Compound & Space group & expt. & Functional & Result \\
\hline
SrAu2F12 & P-4m2 & - & PET-MAD-S 1.6+D3(BJ) (machine-learned potential) & formation energy -1.68 eV atom⁻¹ \\
SrCd2P2 & P-3m1 & band gap 1.29 eV (a direct gap, at 298 K, by photoluminescence, on a powder) & PBEsol+D3(BJ) & calculated band gap 1.02 eV \\